Simulation summary

With GW (G0W0@PBE), we obtain for zincblende InP (-0.5% strain applied along the [111] axis) a calculated VBM–CBM gap of 1.29 eV. Measurements on unstrained InP (F-43m) find a band gap of 1.34 eV (298 K).
Calculations on ilmenite NaSbO3 [R-3] with DFT-PBEsol (remark: without LO-TO splitting) yield a highest-frequency Γ mode without LO–TO splitting of 642 1/cm.
With PBE+D4, we obtain for cubic Rb2S (+2.25% strain applied along the [001] axis) a volume of 39.6 Å³ per atom. As measured, unstrained Rb2S (Fm-3m) has a volume of 37.31 Å³/atom (diffraction).
Calculations on SrAg5 [P6/mmm] with DFT-PBE yield a calculated VBM–CBM gap of 0.00 eV.
Calculations on defect chalcopyrite CdGa2Te4 [I-4] with HSE06@PBE yield a calculated lowest direct bandgap of 1.862 eV.
Calculations on CuLaSi [P6_3/mmc] with DFT (r2SCAN) yield an orientationally averaged unscreened plasma frequency of 2.306 eV, an in-plane Drude plasma frequency of 2.650 eV, an unscreened plasma frequency along c of 1.379 eV, a ρ × λ (directional average) of 41.75 10⁻¹⁶ Ω m², an in-plane ρλ product of 33.54 10⁻¹⁶ Ω m² and an out-of-plane (c-axis) ρλ product of 81.74 10⁻¹⁶ Ω m².
With HSE06@PBE, we obtain for cubic K3Sb [Fm-3m] a calculated VBM–CBM gap of 1.35 eV. In the lab, it shows a band gap of 1.4 eV (cubic, p-type).
Calculations on β-ZrNCl (under an applied pressure of 4.5 GPa) with PBE+D3(BJ) yield a length of lattice vector a of 3.565 Å, a lattice constant c of 26.18 Å, a density of 4.864 g/cm^3, a mean nearest-neighbour distance of 2.311 Å, a shortest bond length from Cl to its first coordination sphere of 2.717 Å and a distance from Cl to its farthest first-shell neighbor of 3.034 Å. Experiment gives ZrNCl (R-3m) at ambient pressure a = 3.604, c = 27.672 Å (diffraction).
Calculations on β-cristobalite SiO2 [I-42d] (under an applied pressure of 8 GPa) with DFT (r2SCAN) yield a conduction-band effective mass of 0.48 m₀. As measured, SiO2 (amorphous) has an electron mass of 0.5 m_e (film, tunnelling effective mass, thermally grown thin oxide, Fowler-Nordheim tunnelling).
With DFT (LDA), we obtain for PdSr2S3 [Immm] a calculated VBM–CBM gap of 0.00 eV.
With PBE+SOC, we obtain for NiAs-type CuSn [P6_3/mmc] a mean density of states in a window of roughly ±0.2 eV centred on EF of 0.475 states/eV per atom.
With PET-OMAD-S (machine-learned potential), we obtain for VZrTiN3 [I4mm] an E_f of -1.63 eV per atom.